Calculated properties

Within rigid-ion Morse (force field), lithium niobate-type magnesium titanate is found to have an atomic volume of 10 Å³/atom. In experiments on MgTiO3 (R-3), the volume is 10.26 Å³/atom (diffraction). Cu2HgSiSTe3 (space group Cm) was studied in r²SCAN (remark: doubtful: the gap is so narrow that the bands may be inverted), where its effective mass of electrons equals 0.16 m0.